* B3 BeSe: PBEsol mean atomic volume 16.9 Å³ per atom
* monoclinic ZrO2: PBE mean atomic volume 12.0 Å³ per atom; vs measured: volume 11.72 Å³/atom (diffraction)
* RuCoNi2Si8 (space group P4/mmm, tetragonal), Al_{Ni}, 1-in-4 replacement: PET-OMat-S (machine-learned potential) energy of substitution 2.02 eV
* Ti2NbVO8 (space group C222, orthorhombic): WC mean atomic volume 11.7 Å³ per atom
* ZrVP (100) surface (space group Pnma, orthorhombic), 9.8 Å thick: PBEsol surface energy 2.60 J m-2
* ordered Sc0.25Al0.75N (11-20) surface (space group P3m1, trigonal), 6.4 Å thick: PBEsol valence band maximum below the vacuum level 5.14 eV
* YIn3N4 (space group Pm-3m): LDA electronic density of states near the Fermi level (within about 0.4 eV) 0.041 states/eV per atom
* Ge3Sb2Se2STe3 (space group Cm): r²SCAN enthalpy of formation -0.08 eV atom⁻¹
* B3 ZnO, neutral O_{i}, supercell of 32 atoms, under zinc-rich conditions: PBEsol energy of formation 4.85 eV
* Sn2SSeTe2 (space group P3m1), Sb substituting for Te (site 2 of 2), 1 in 8: r2SCAN+rVV10 (remark: doubtful: it includes the strain energy of another functional's geometry) energy of substitution 0.80 eV
* TiPtSi2 (space group Pmn21, orthorhombic): MACE-MPA-0 (machine-learned potential) mean atomic volume 14.3 Å³ per atom
* GaBP2 (space group R3m, rhombohedral), neutral Va_{B}, 28-atom supercell under +1.6% (0001) biaxial strain ({111} of the parent cubic lattice), pure-element chemical potentials: LDA (remark: doubtful: it includes the strain energy of another functional's geometry) energy of formation 1.73 eV
* HgSnCO (11-20) surface (space group R3m, rhombohedral), 7.2 Å thick: PBE surface energy 0.90 J m-2
* InAlPAs (11-20) surface (space group P3m1, trigonal), 8.2 Å thick: PBE valence band maximum below the vacuum level 5.30 eV
* reidite (ZrSiO4), neutral Va_{Zr}, supercell of 24 atoms: PBE total spin magnetic moment of the cell 4 Bohr magnetons, maximum atom-resolved spin moment 0.345 Bohr magnetons
* Sb2Se3 (space group Pnma, orthorhombic), 2D sheet, number of layers: 1: SevenNet-0+D3(BJ) (machine-learned potential) cleavage energy 0.53 J m-2